Calculations on B4CrMo (P-6m2) with PBE yield an electronic density of states near the Fermi level (within about 0.4 eV) of 0.341 states/eV per atom.
Calculations on alpha-quartz-type beryllium fluoride (+0.75% isotropic strain within the (0001) plane) with PBEsol yield a lattice constant a of 4.780 Å, a lattice parameter c of 5.191 Å, a density of 2.280 g/cm3, an avg. NN distance rNN of 1.553 Å, a shortest center-to-vertex distance in the Be coordination polyhedron of 1.553 Å and a first-shell Be bond distance (max.) of 1.556 Å. In experiments on unstrained BeF2 (P3121), a = 4.739, c = 5.188 Å (single crystal, 100 K, single-crystal X-ray diffraction). In experiments on unstrained BeF2 (amorphous), the density is 1.986 g/cm³ (298 K).
Calculations on Nb2AsP (Pc) (+1.5% uniaxial strain along [010]) with LDA yield a calculated band-gap energy of 0.00 eV.
Calculations on Ga2IP (P3m1) with rev-vdW-DF2 yield a volume of 30.9 Å³ per atom.